Compound & Space group & Case & Theory & Remark & Result & lab value \\
\hline
epsilon-Ti2N & P42/mnm & - & r2SCAN & - & V/N 12.3 A^3/atom & volume 12.37 Å³/atom (diffraction) \\
MnFeGa2 & P4/mmm & - & r2SCAN & - & net spin moment 1.41 μ_B/atom & - \\
hcp Fe & #194 & - & PBEsol & - & electronic density of states near the Fermi level (within about 0.4 eV) 1.254 states/eV per atom; ω_max(Γ) of the simulation cell 347.6 cm-1 & - \\
TiSn2Se6 & #12 & - & HSE06 & doubtful & calculated VBM–CBM gap 0.51 eV & - \\
Cs2Al2SeS3 & #6 & - & vdW-DF-cx & doubtful: it includes the strain energy of another functional's geometry & formation energy referenced to the Ama2 phases of CsAlS2 and CsAlSe2 -4.202 meV/atom & - \\
Mn2GaB6 & R-3m & - & r2SCAN & without LO-TO splitting & maximum zone-center phonon frequency (no LO-TO splitting) 884 cm-1 & - \\
half-Heusler TiCoSb & F-43m & -1% uniaxial strain along [110] & r2SCAN & - & V/N 16.6 A^3/atom & - \\
ScTeSe & #8 & - & rev-vdW-DF2 & - & electronic density of states near the Fermi level (within about 0.4 eV) 0.150 states/eV per atom & - \\
Y2OH4 & #166 & - & r²SCAN+D3(BJ) & - & V/N 9.6 A^3/atom & - \\
cubic TiAl3 & - & +1% [110] uniaxial strain, lateral dimensions fixed & GW (G0W0@PBE) & - & calculated VBM–CBM gap 0.00 eV & unstrained TiAl3 (phase not stated): band gap 0 eV (metallic, no gap) \\
Li2ClBr & I-42d & - & r2SCAN & - & ε∞ (isotropic average) 2.539; directionally averaged long-wavelength refractive index 1.593; ne − no 0.001 & - \\
Nb2MoCo & #123 & uniaxial strain ε = +2.4% along [001] & r2SCAN & - & V/N 15.9 A^3/atom & - \\
YAlWS6 & P312 & - & LDA & doubtful: it includes the strain energy of another functional's geometry & formation enthalpy -1.06 eV per atom & - \\
Y6SnSiC2 & #225 & - & HISS & - & electronic density of states near the Fermi level (within about 0.4 eV) 0.366 states/eV per atom & - \\
TaNbCu3Al3 & P4mm & - & rev-vdW-DF2 & - & electronic density of states near the Fermi level (within about 0.2 eV) 0.523 states/eV per atom & - \\
ordered In1.5Al0.5S3 & #8 & - & r²SCAN+D4 & - & V/N 22.6 A^3/atom & - \\
MgCdPb4S2Se4 & #8 & - & LDA & doubtful: it includes the strain energy of another functional's geometry & formation energy referenced to the Cmc21 phases of MgPb2SSe2 and CdPb2SSe2 0.476 meV/atom & - \\
Ag2CdGeS4 & #82 & +2.25% (001) biaxial strain & PBEsol & - & V/N 22.5 A^3/atom & - \\
YZn2Al2 & I4/mmm & - & PBEsol & - & V/N 17.8 A^3/atom & - \\
Ni3In2Sn & #191 & - & PBEsol & - & electronic density of states near the Fermi level (within about 0.2 eV) 0.538 states/eV per atom; Voigt–Reuss–Hill shear modulus 52.29 GPa; Hill-averaged Young's modulus 137.6 GPa; elastic modulus C11 204.6 GPa; elastic modulus C12 116.0 GPa; elastic modulus C13 65.98 GPa & - \\
TiNbGaC & #164 & - & r2SCAN & - & V/N 14.0 A^3/atom & - \\
Al2ZrO5 & Cmcm & +1% biaxial strain in the (001) plane, other dimensions held & sX-LDA & - & calculated Eg^dir 6.422 eV & - \\
Ba2ZrTiS6 & #225 & - & PBEsol & without LO-TO splitting & maximum zone-center phonon frequency (no LO-TO splitting) 451 cm-1 & - \\
Ni2PdZn3 & #123 & - & HSE06 & - & electronic density of states near the Fermi level (within about 0.2 eV) 0.273 states/eV per atom & - \\